Simulation summary

| Crystal | Space group | measured | Functional | Result |
|---|---|---|---|---|
| monoclinic MnCdO₂Cl | P2₁/m, No. 11 | - | r²SCAN+U shifted to the HSE06 gap | refractive index at long wavelengths 1.93; electronic permittivity 3.72; refractive index at 589 nm 1.99; birefringence at long wavelengths 0.175; birefringence at 589 nm 0.210; Abbe number 18 |
| monoclinic IrRhCl₆ | C2, No. 5 | - | r²SCAN+rVV10 shifted to the HSE06 gap | refractive index at long wavelengths 2.26; electronic permittivity 5.09; refractive index at 589 nm 2.40; birefringence at long wavelengths 0.200; birefringence at 589 nm 0.271; Abbe number 8.4 |
| hexagonal molybdenum ditelluride | P6̄m2, No. 187 | MoTe2 (2H, P63/mmc): refractive index 3.3 (at 1550 nm, along c, spectroscopic ellipsometry), electronic permittivity 20.3 (in the basal plane, infrared reflectivity); MoTe2 (P63/mmc): size of the birefringence 1.54 (roughly, negative, for light of 1,550 nm, by spectroscopic ellipsometry, on exfoliated multilayer flakes) | r²SCAN+rVV10 shifted to the HSE06 gap | refractive index at long wavelengths 3.84; electronic permittivity 14.8; refractive index at 589 nm 4.74; birefringence at long wavelengths 0.829; birefringence at 589 nm 0.887; onset of direct absorption at 1 per μm 1.44 eV |
| tetragonal GaMgLiF₆ | P4₂nm, No. 102 | - | r²SCAN shifted to the HSE06 gap | refractive index at long wavelengths 1.41; electronic permittivity 2.00; refractive index at 589 nm 1.42; birefringence at long wavelengths 0.018; birefringence at 589 nm 0.019; Abbe number 120 |
| monoclinic C₁₆H₁₄S₄ | P2₁/c, No. 14 | - | r²SCAN+rVV10 shifted to the HSE06 gap | refractive index at long wavelengths 1.97; electronic permittivity 3.89; refractive index at 589 nm 2.08; birefringence at long wavelengths 0.492; birefringence at 589 nm 0.604; Abbe number 10 |
| tetragonal Y₂SrF₈ | P4/mmm, No. 123 | - | r²SCAN shifted to the HSE06 gap | refractive index at long wavelengths 1.47; electronic permittivity 2.15; refractive index at 589 nm 1.47; birefringence at long wavelengths 0.002; birefringence at 589 nm 0.002; Abbe number 98 |
| orthorhombic RbPo | Pbam, No. 55 | - | r²SCAN+rVV10 shifted to the HSE06 gap | refractive index at long wavelengths 2.81; electronic permittivity 7.92; refractive index at 589 nm 2.59; birefringence at long wavelengths 1.085; birefringence at 589 nm 1.085; onset of direct absorption at 1 per μm 1.65 eV |
| Np2Zr2O5Se2 | I4/mmm | - | r²SCAN shifted to the HSE06 gap | refractive index at long wavelengths 2.47; electronic permittivity 6.08; refractive index at 589 nm 2.54; birefringence at long wavelengths 0.137; birefringence at 589 nm 0.131; onset of direct absorption at 1 per μm 1.56 eV |
| hexagonal Ba₇H₁₂F₂ | P6̄, No. 174 | - | r²SCAN shifted to the HSE06 gap | refractive index at long wavelengths 1.87; electronic permittivity 3.51; refractive index at 589 nm 1.93; birefringence at long wavelengths 0.037; birefringence at 589 nm 0.046; Abbe number 22 |
| YAcBi2O6 | R3 | - | r²SCAN shifted to the HSE06 gap | refractive index at long wavelengths 2.20; electronic permittivity 4.85; refractive index at 589 nm 2.28; birefringence at long wavelengths 0.017; birefringence at 589 nm 0.023; Abbe number 21 |
| Sm3IrO7 | Pm | - | r²SCAN shifted to the HSE06 gap | refractive index at long wavelengths 2.36; electronic permittivity 5.55; refractive index at 589 nm 2.43; birefringence at long wavelengths 0.149; birefringence at 589 nm 0.238; onset of direct absorption at 1 per μm 1.58 eV |
| monoclinic AuMnTlCl₆ | C2, No. 5 | - | r²SCAN+U+rVV10 shifted to the HSE06 gap | refractive index at long wavelengths 2.11; electronic permittivity 4.45; refractive index at 589 nm 2.16; birefringence at long wavelengths 0.387; birefringence at 589 nm 0.472; onset of direct absorption at 1 per μm 1.72 eV |
| monoclinic MoYN₃ | C2/c, No. 15 | - | r²SCAN shifted to the HSE06 gap | refractive index at long wavelengths 2.68; electronic permittivity 7.18; refractive index at 589 nm 2.89; birefringence at long wavelengths 0.160; birefringence at 589 nm 0.182; Abbe number 9.7 |
| trigonal PaNaRbBr₆ | P3̄1c, No. 163 | - | r²SCAN+rVV10 shifted to the HSE06 gap | refractive index at long wavelengths 1.67; electronic permittivity 2.77; refractive index at 589 nm 1.69; birefringence at long wavelengths 0.004; birefringence at 589 nm 0.004; Abbe number 39 |
| orthorhombic CaKRb₂Cl₅ | Immm, No. 71 | - | r²SCAN+rVV10 shifted to the HSE06 gap | refractive index at long wavelengths 1.56; electronic permittivity 2.44; refractive index at 589 nm 1.58; birefringence at long wavelengths 0.014; birefringence at 589 nm 0.015; Abbe number 47 |
| Ga2Po5 | I4/m | - | r²SCAN shifted to the HSE06 gap with spin–orbit coupling | refractive index at long wavelengths 4.61; electronic permittivity 21.3; refractive index at 589 nm 3.50; birefringence at long wavelengths 0.935; birefringence at 589 nm 0.707; onset of direct absorption at 1 per μm 0.70 eV |
| hexagonal K₂Pb₃C₃O₉F₂ | P6₃/mmc, No. 194 | - | r²SCAN+rVV10 shifted to the HSE06 gap | refractive index at long wavelengths 1.84; electronic permittivity 3.40; refractive index at 589 nm 1.88; birefringence at long wavelengths 0.173; birefringence at 589 nm 0.187; Abbe number 30 |
| monoclinic CaK₃HAs₂O₈ | C2/m, No. 12 | - | r²SCAN shifted to the HSE06 gap | refractive index at long wavelengths 1.62; electronic permittivity 2.62; refractive index at 589 nm 1.63; birefringence at long wavelengths 0.031; birefringence at 589 nm 0.032; Abbe number 59 |
| monoclinic NiLi₄SbO₆ | C2, No. 5 | - | r²SCAN+U shifted to the HSE06 gap | refractive index at long wavelengths 2.02; electronic permittivity 4.07; refractive index at 589 nm 2.15; birefringence at long wavelengths 0.228; birefringence at 589 nm 0.316; onset of direct absorption at 1 per μm 2.39 eV |
| CeNiCl6 | P-31m | - | r²SCAN+U+rVV10 shifted to the HSE06 gap | refractive index at long wavelengths 1.92; electronic permittivity 3.70; refractive index at 589 nm 2.02; birefringence at long wavelengths 0.190; birefringence at 589 nm 0.243; Abbe number 10 |
| Li3NdHo2Te6 | C2/m | - | r²SCAN+rVV10 shifted to the HSE06 gap | refractive index at long wavelengths 2.78; electronic permittivity 7.71; refractive index at 589 nm 3.18; birefringence at long wavelengths 0.133; birefringence at 589 nm 0.262; onset of direct absorption at 1 per μm 2.73 eV |
| tetragonal EuCsI₂Cl | P4/mbm, No. 127 | - | r²SCAN+rVV10 shifted to the HSE06 gap | refractive index at long wavelengths 1.73; electronic permittivity 2.99; refractive index at 589 nm 1.77; birefringence at long wavelengths 0.035; birefringence at 589 nm 0.039; Abbe number 24 |
| orthorhombic CrY₃S₆ | Pnnm, No. 58 | - | r²SCAN shifted to the HSE06 gap | refractive index at long wavelengths 2.78; electronic permittivity 7.73; refractive index at 589 nm 3.17; birefringence at long wavelengths 0.056; birefringence at 589 nm 0.092; onset of direct absorption at 1 per μm 1.97 eV |
| triclinic C₃H₁₁NO₇P₂Zn | P1̄, No. 2 | - | r²SCAN+rVV10 shifted to the HSE06 gap | refractive index at long wavelengths 1.60; electronic permittivity 2.55; refractive index at 589 nm 1.61; birefringence at long wavelengths 0.034; birefringence at 589 nm 0.035; Abbe number 74 |